| crystal | space group | system | expt. | method | remark | result |
|---|---|---|---|---|---|---|
| tetragonal BeZn₃Te₄ | P4̄m2 | - | - | AM05 | doubtful: it includes the strain energy of another functional's geometry | formation energy -0.4 eV/atom |
| tetragonal MnFe₂Pt₂Pd₅ | P4/mmm | fixed MnFe₂Pt₂Ni₅ cell | - | PBEsol | - | density of states N(E) averaged over approximately E_F ± 0.2 eV 0.920 states/eV per atom; spin polarisation of the electronic states near the Fermi level 0.26 %; largest local magnetic moment (spin contribution) 2.639 μ_B |
| tetragonal BaAuSn₃ | I4mm | ε_biax = -1% in the (001) plane | - | HSE06 | - | theoretical band-gap energy 0.0 eV |
| tetragonal RhCo₄ | I4/m | - | - | PBEsol | - | largest local magnetic moment (spin contribution) 1.703 μ_B |
| rock-salt TaC | Fm-3m | +0.8% biaxial strain in the (001) plane | unstrained TaC (Fm-3m): volume 11.04 Å³/atom (diffraction) | r2SCAN | - | volume per atom 11 Å³/atom |
| monoclinic Cu₂In₂Te₃S | C2 | uniaxially strained by +2.4% along [001] | - | HSE06 | - | maximum distance from In to its first-shell neighbors 2.819 Å; average transverse strain -0.917 % |
| Pt2PdSe6 | P-31c | - | - | rVV10 | - | density of states N(E) averaged over approximately E_F ± 0.4 eV 0.372 states/eV per atom; energy measured from that of the P3̄1m ordering with an unlike-pair fraction of 67% 2.955 meV atom⁻¹ |
| trigonal PdNi₂ | P3̄m1 | (0001) in-plane biaxial strain of +1.5%, no out-of-plane cell relaxation | - | PBEsol+DMFT | - | maximum long-time d-shell magnetic moment in the paramagnetic phase 0.535 μ_B; largest unscreened (instantaneous) d-shell local moment 1.055 μ_B; quasiparticle mass enhancement factor m*/m_b 3.038 |
| tetragonal ScPb₂TaO₆ | P4/mbm | uniaxially strained by -1% along [100] | - | SevenNet-0 (machine-learned potential) | - | strain energy 0.773 meV atom⁻¹; σ (uniaxial, tension positive) -1.804 GPa |
| InSc3N4 | R3m | +1.2% biaxial strain in the (0001) plane | - | HSE06 | - | theoretical band-gap energy 2.8 eV |
| C6H12N2O4 | P-1 | - | - | TASK | - | theoretical band-gap energy 3.8 eV |
| tetragonal NpAsS | P4/nmm | ε_biax = +0.5% in the (001) plane | - | HSE06 | - | theoretical band-gap energy 0.0 eV |
| Cd3Mg3SSe5 | P3m1 | - | - | vdW-DF-cx | - | electron effective mass 0.14 m_e |
| monoclinic BaZrTi₂O₇ | C2 | - | - | LDA | doubtful | hole effective mass m_h* harmonically averaged over directions 3.211 m_e |
| TaNbCo4Mo2 | P-4m2 | +1.5% biaxial strain in the (001) plane, other dimensions held | - | OFR2 | - | density of states N(E) averaged over approximately E_F ± 0.2 eV 1.391 states/eV per atom |
| hexagonal KCoBr₃ | P6₃/mmc | spin-polarized, FM | - | PBEsol | - | total magnetic moment per atom 0.6 μ_B/atom |
| hexagonal Pb₅HgS₄Se₂ | P6̄m2 | - | - | SCAN+rVV10 | - | volume per atom 32 Å³/atom |
| monoclinic TaMoRu₂Ni₂Si₆ | Cm | uniaxial [001] strain of +3%, laterally clamped | - | PET-OMAD-S (machine-learned potential) | - | strain energy 8.901 meV atom⁻¹; σ (uniaxial, tension positive) 6.378 GPa |
| monoclinic BiO₂ | C2/c | ε_biax = +1% in the (001) plane | - | r2SCAN | - | maximum distance from Bi to its first-shell neighbors 2.314 Å; (001) out-of-plane strain -1.042 % |
| monoclinic ZrPtS₃Se | Cm | - | - | rev-vdW-DF2 | - | hole effective mass m_h* harmonically averaged over directions 0.685 m_e |
| trigonal CaZrSeO₆ | P312 | ε_biax = +1.6% in the (112̄0) plane | - | GLLB-SC | - | theoretical E_g (direct) 4.754 eV |
| 8H-ZnS | P6₃mc | ε_biax = -1.2% in the (112̄0) plane | unstrained ZnS (8-layer polytype, P63mc): volume 19.71 Å³/atom (diffraction) | HSE06 | - | volume per atom 20 Å³/atom |
| rhombohedral AuAg | R3̄m | - | - | PBEsol | - | density of states N(E) averaged over approximately E_F ± 0.2 eV 0.274 states/eV per atom; average Fermi velocity 13.37 10⁵ m/s; total energy with respect to the P21/m structure 6.18 meV atom⁻¹ |
| Pt2ZnAl2 | P-3m1 | at 8 GPa | - | vdW-DF3-opt2 | - | density of states N(E) averaged over approximately E_F ± 0.2 eV 0.301 states/eV per atom |